Simulation summary

baddeleyite-type TiO₂ (P2₁/c, No. 14) by SCAN (remark: doubtful: it includes the strain energy of another functional's geometry) → formation energy from the elements -3.39 eV atom⁻¹ [measured: TiO2 (P42/mnm): formation enthalpy = -943.9 kJ/mol (298 K, CODATA review of thermochemical data)]
Ge2STe (P21/m) by PBEsol → formation energy from the elements -0.17 eV atom⁻¹
Y5Ge4 (C2/m) by optB88-vdW (remark: doubtful: it includes the strain energy of another functional's geometry) → formation energy from the elements -0.84 eV atom⁻¹
BaNCOI (Pnma) by HSE06 → formation energy from the elements -1.49 eV atom⁻¹
Al1 B1 Hg1 O6 Sn1 (R3, No. 146) by SevenNet-l3i5 (machine-learned potential) → formation energy from the elements -1.71 eV atom⁻¹
scheelite-type YVO4 (I41/a) by r2SCAN → formation energy from the elements -3.31 eV atom⁻¹
InAl4P2As3 (Cm) by HSE06 → formation energy from the elements -0.60 eV atom⁻¹
Au1 Ba6 Pt2 (P3̄1m, No. 162) by PBEsol → formation energy from the elements -0.57 eV atom⁻¹
MgPbSSe (P2/m) by PBEsol → formation energy from the elements -0.90 eV atom⁻¹
Ag2 Cr2 Mn1 S6 (C2/m, No. 12) by LDA (remark: doubtful: it includes the strain energy of another functional's geometry) → formation energy from the elements -0.51 eV atom⁻¹
Rb2PdSSe (Cmc21) by r2SCAN+D3(BJ)-ATM → formation energy from the elements -1.06 eV atom⁻¹
Au4 Ge4 La1 Y3 (C2/m, No. 12) by HSE06 (remark: doubtful: it includes the strain energy of another functional's geometry) → formation energy from the elements -0.91 eV atom⁻¹